First-principles data

r2SCAN+rVV10 predicts that K2MnSe2 (Ibam) has an atomic volume of 29.3 Å3/atom. Experiment gives K2MnSe2 (Ibam) a volume of 30.44 Å³/atom (diffraction).